Computed values

PtCu2 (P-3m1), Ni substituting for Pt, 1 in 9; DFT (PBE); density of states within about 0.4 eV of the Fermi level 0.424 states/eV per atom
PtNiSi2(010) (Pmc21, No. 26), 11.6 Å thick film; DFT (PBEsol); mean distance to the nearest neighbour 2.312 Å; distance between the film's outermost nuclei 10.24 Å; shortest distance between two atoms 2.262 Å
Sc2OSSe (P63mc); DFT (PBEsol); formation energy -2.4 eV per atom
SnOS (P213, No. 198); MACE-MPA-0+D3(BJ) (machine-learned potential); volume 15 Å³ per atom
CuSn4, (110) thin film, roughly 8 Å in thickness, outermost Sn sites occupied by Al; DFT (PBEsol) (remark: doubtful); density of states within about 0.2 eV of the Fermi level 0.359 states/eV per atom
Pb2SSe (R-3m); PET-OMat-S (machine-learned potential); volume 29 Å³ per atom
CdZn3S2Se2 (P3m1); Stillinger-Weber (force field); volume 22 Å³ per atom
MgCo6Si6 (P6/mmm); DFT (PBEsol); density of states within about 0.4 eV of the Fermi level 0.470 states/eV per atom
NiAgIn4(100) (I422, No. 97), 6.8 Å thick film; SevenNet-0 (machine-learned potential); surface energy 0.4 J/m²
AlInGa2P3As (Pm, No. 6); DFT-LDA; hole mass (harmonic mean over directions) 0.174 m_e
KCO2(010) (Pbam, No. 55), 5.5 Å thick film; DFT (PBE); work function 3.7 eV
ZrN(10-10) (P63/mmc, No. 194), 8.2 Å thick film; DFT (r2SCAN); work function 4.0 eV [measured: ZrN (Fm-3m): work function = 3.9 eV]
CoFe (Pm-3m, No. 221); DFT (PBEsol); largest spin moment on one atom 2.701 μB [measured: ordered moment = 2.9 μB (for Fe)]
LiAg2Br3 (P2/m, No. 10), Ni_Ag defect (site 2 of 3), 1 in every 8 substituted; DFT (PBEsol); lattice constant a 5.580 Å; lattice constant b 5.613 Å; lattice constant c 8.810 Å; mean distance from the doped site to its 6 nearest neighbours 2.630 Å; change in volume per atom -2.165 %
GeSi2C2Sn (I-4m2, No. 119), Bi_Sn defect, 1 in every 5 substituted; DFT (PBE); substitution energy 2.1 eV
ZnCdGeSiO6 (R3); SevenNet-0 (machine-learned potential); volume 11 Å³ per atom
alpha-W; DFT-LDA; volume 15 Å³ per atom [measured: volume = 15.85 Å³/atom (298 K, diffraction)]
AlInGa6As8 (Pm, No. 6); HSE03; theoretical band gap 0.8 eV
tetragonal ZrO2(100), 8.9 Å thick film; TPSS (remark: doubtful: it includes the strain energy of another functional's geometry); surface energy 1.4 J/m² [measured: ZrO2 (tetragonal, P42/nmc): mean surface energy = 0.9 J/m² (nanostructure, surface enthalpy, nanocrystalline samples, area from XRD crystallite size, oxide melt solution calorimetry)]
CsTlSnF6 (P3m1); DFT (PBE); volume 22 Å³ per atom
BaSeS(010) (Cc, No. 9), 9.9 Å thick film; PBE0@PBE; theoretical band gap 2.9 eV
Ti5Co (R-3m, No. 166); PET-OMat-S (machine-learned potential); volume 16 Å³ per atom
Pd2GeSi (Pm, No. 6); DFT (PBEsol) (remark: doubtful: the k-mesh, or the interpolation on it, may be too coarse); lattice constant a 5.716 Å; lattice constant b 3.427 Å; lattice constant c 12.39 Å
Li4Mg (C2/m); DFT (PBEsol); volume 20 Å³ per atom
NbSSe (P-6m2, No. 187), Mo_Nb defect (next to 6 S), 1 in every 8 substituted; PBE+D3(BJ); density of states within about 0.4 eV of the Fermi level 0.645 states/eV per atom
diamond-cubic Ge(001) (Fd-3m, No. 227), 4.3 Å thick hydrogen-passivated film; DFT (PBEsol); ionization potential 5.4 eV
2H-SiC (P63mc, No. 186), neutral Li_i defect, Si-rich environment, 36 atoms per supercell; DFT-LDA (remark: doubtful: it includes the strain energy of another functional's geometry); formation energy 2.6 eV
hexagonal diamond Sn (P63/mmc, No. 194); DFT (PBE); density of states within about 0.4 eV of the Fermi level 0.113 states/eV per atom; highest zone-centre vibration of the computed cell 180.1 cm⁻¹
delafossite CuInO2(11-20) (R-3m, No. 166), 6.6 Å thick film; DFT (PBEsol); surface energy 0.9 J/m²
Sc9Al9S2N16 (P31m, No. 157), two widely spaced dopants; DFT-LDA (remark: doubtful: the moment doesn't fit the electron count, so bands are partly filled on this k-mesh); net spin moment of the cell 1.25 μB; largest spin moment on one atom 0.085 μB
NiAs-type SnCu, Zn_Cu defect, 1 in every 16 substituted; PET-OMat-S (machine-learned potential); substitution energy 0.2 eV
WGe2(001) (I4/mmm, No. 139), 8.3 Å thick film; rVV10; density of states within about 0.2 eV of the Fermi level 0.651 states/eV per atom